Calculated properties

r2SCAN+rVV10 with HSE06 band edges run on boron disulfide (BS₂) in P2₁/c, no. 14, F-for-S substitution (F_S), Wyckoff 4e, x = 0.39, y = 0.74, z = 0.78 finished: no. of unpaired electrons for defect charge 0 = 1, no. of unpaired electrons for defect charge -1 = 0.00
r2SCAN run on MoO3 in R3c, (11-20) surface, ending in half a plane of O over half a plane of O and O, from the bulk band edges finished: electron affinity χ = 6.19 eV [experiment: MoO3 (Pnma): electron affinity 6.4 eV]
r2SCAN run on Ca2Zr7O16 in R-3, (01-12) surface, ending in O over O and Zr finished: occupied surface-state energy relative to the VBM = 0.19 eV, offset of the empty surface band minimum below the bulk CBM = 0.27 eV, mean of the two principal surface stresses (tension positive) = 0.5 N/m
r2SCAN+rVV10 with HSE06 band edges run on ordered In₀.₅Al₀.₅As in R3m, no. 160, C-for-As substitution (C_As), lattice site 3a (0 0 0.62), growth environment most favourable for its incorporation finished: charge-state 0 formation energy (E_F at the VB maximum) = 2.17 eV, charge-state -1 formation energy (E_F at the VB maximum) = 2.21 eV
r2SCAN run on CCr₂LaSi₂ in P4/mmm, no. 123, (100) surface, outermost layer a half layer of CrSi₂, subsurface LaCrC finished: mean of the two principal surface stresses (tension positive) = 0.7 N/m
HSE06 run on hafnium triselenide (HfSe₃) in P2₁/m, no. 11, (101̄) surface, outermost layer a half layer of Se, subsurface Hf, a half layer of Se and Se, from the bulk band edges finished: ionization potential (IP) = 5.46 eV
r2SCAN with HSE06 band edges run on strontium nitrate (Sr(NO₃)₂) in Pa3̄, no. 205, native O interstitial (Oᵢ) finished: zero-phonon line (ZPL) for hole capture at q = -1 = 3.71 eV, Franck-Condon shift d_FC for capture of a hole by a center of charge -1 = 2.93 eV
r2SCAN run on Al₂GdSi₂ in P3̄m1, no. 164 finished: site-projected magnetic moment of Gd = 7.10 μ_B
r2SCAN run on B₃V₂ in Cmcm, no. 63, (110) surface, outermost layer V, subsurface V and B finished: work function = 4.31 eV
HSE06 run on GdₓBi₁₋ₓVO₄ (x = 0.625) in I4₁/amd, no. 141, random-alloy phase finished: calculated energy band gap = 4.16 eV
r2SCAN run on C₄ScTa₄ in I4/m, no. 87, (110) surface, outermost layer a half layer of Sc, subsurface TaC finished: mean of the two principal surface stresses (tension positive) = 2.7 N/m
r2SCAN run on Ge₂LaMnNi in I4̄m2, no. 119, (101) surface, outermost layer Mn, subsurface Ge and, on the other side, outermost layer La, subsurface Ni finished: mean specific surface energy = 1.39 J/m^2, tensile surface stress averaged over both faces and all in-plane directions = 1.1 N/m
r2SCAN run on NbMo4 in C2/m, (40-1) surface, ending in NbMo4 over NbMo4 finished: change in distance of the outermost Mo atoms from the slab midplane on relaxation = -0.11 Å, change in distance of the outermost Nb atoms from the slab midplane on relaxation = 0.03 Å
r2SCAN with HSE06 band edges run on CuNbO₃ in C2/m, no. 12, antisite Cu on the Nb sublattice (Cu_Nb), Wyck. 4h, x/a = 0, y/b = 0.2, z/c = 0.5 (remark: further charges may be stable) finished: no. of unpaired electrons for defect charge -2 = 0.00, no. of unpaired electrons for defect charge -3 = 1
r2SCAN with HSE06 band edges run on Na₂PtSe₂ in Cmc2₁, no. 36, As-for-Se substitution (As_Se), crystallographic site 4a located at 0, 0.22, 0.5 (remark: further charges may be stable) finished: emission FWHM at room temperature for hole capture in charge state -1 = 0.29 eV
r2SCAN+U run on CrMnO₆Y₂ in P2₁/c, no. 14, (010) surface, outermost layer 2 O, subsurface Y, pattern: 1 of 2 that end so finished: mean of the two principal surface stresses (tension positive) = 0.0 N/m
r2SCAN run on CuF₆Ge in P1̄, no. 2, (101̄) surface, outermost layer F, subsurface 2 F, from the bulk band edges finished: ionization potential (IP) = 8.17 eV
r2SCAN with HSE06 band edges run on AsGe₂P₃Zn₂ in C2, no. 5, As vacancy (V_As), at the chemical potential limit most favorable to the defect (remark: further charges may be stable) finished: charge-state 0 formation energy (E_F at the VB maximum) = 1.74 eV, charge-state -1 formation energy (E_F at the VB maximum) = 2.40 eV
r2SCAN+rVV10 run on Bi₂Br₇Cs in P1̄, no. 2, (011) surface, outermost layer 2 Br, subsurface CsBr finished: E_surf = 0.21 J/m^2
r2SCAN run on NbO in Pm-3m finished: calculated energy band gap = 0.00 eV [experiment: band gap 0 eV (a metal, no gap)]
r2SCAN with HSE06 band edges run on beta-lithium orthotantalate, antisite Li on the Ta sublattice (Li_Ta) finished: (3+/2+) CTL above the VBM = 0.84 eV, (3+/2+) CTL below the CBM = 5.37 eV, (2+/+) CTL above the VBM = 1.27 eV, (2+/+) CTL below the CBM = 4.94 eV, (−/2−) CTL above the VBM = 2.52 eV, (−/2−) CTL below the CBM = 3.70 eV
CCSD(T) embedded in RPA+ run on MgO, Co migration by the interstitial mechanism, rock-salt, charge 0, unpaired electrons: 1 (remark: The program warned of embedding_open_shell_cut; this method missed its lab check) finished: energy barrier for migration in three dimensions = 0.11 eV
r2SCAN run on chalcopyrite Ga₀.₅Al₀.₅As, (101) surface, outermost layer a half layer of As, subsurface Ga, As and Al finished: change in distance of the outermost As atoms from the slab midplane on relaxation = -0.21 Å
r2SCAN run on hexagonal rhenium diboride, (101̄1) surface, outermost layer B, subsurface Re finished: work function = 4.89 eV
r2SCAN with HSE06 band edges run on Ba₄MgN₆Si₂ in Fddd, no. 70, Si vacancy (V_Si), at the chemical potential limit most favorable to the defect finished: charge-state +2 formation energy (E_F at the VB maximum) = 0.91 eV, charge-state +1 formation energy (E_F at the VB maximum) = 2.62 eV, charge-state 0 formation energy (E_F at the VB maximum) = 4.44 eV, charge-state -1 formation energy (E_F at the VB maximum) = 6.25 eV, charge-state -3 formation energy (E_F at the VB maximum) = 10.08 eV, charge-state -4 formation energy (E_F at the VB maximum) = 12.27 eV
HSE06 run on gallium oxide (Ga₂O₃) in C2/m, no. 12, Geᵢ diffusion, β-phase, charge state +4 (remark: In r2SCAN a form with the displaced host atom further from the guest, or the host further rearranged, lies up to 0.1 eV below the lowest compact form) finished: migration barrier E_m in the [0 0 1] direction = 0.87 eV
r2SCAN with HSE06 band edges run on CuAu-ordered Ga2AsP in P-4m2, As on P's site, in the growth that favours it most finished: E_form (E_F at midgap) = 0.02 eV
r2SCAN with HSE06 band edges run on AlLa₂O₆Sc in P2₁/c, no. 14, Mg-for-Al substitution (Mg_Al), at the chemical potential limit most favorable to the defect finished: E_form (E_F at midgap) = -0.68 eV
r2SCAN run on alpha-silver gallium oxide in R3̄m, no. 166, self-trapped hole (STH) (remark: no self-trapped carrier was found) finished: self-trapping energy = 0.00 eV
r2SCAN run on AgAl₂CuS₄ in I4̄2m, no. 121, (001) surface, outermost layer Cu (out of AgCu), subsurface 2 S, from the bulk band edges finished: ionization potential (IP) = 5.06 eV
r2SCAN+rVV10 run on Bi₂CaMn in P4/nmm, no. 129, (100) surface, outermost layer Bi2CaMn, subsurface Bi2CaMn finished: mean of the two principal surface stresses (tension positive) = 0.6 N/m
r2SCAN run on CaCu₂P₂ in I4/mmm, no. 139, (001) surface, outermost layer a half layer of Ca, subsurface P finished: mean of the two principal surface stresses (tension positive) = 2.2 N/m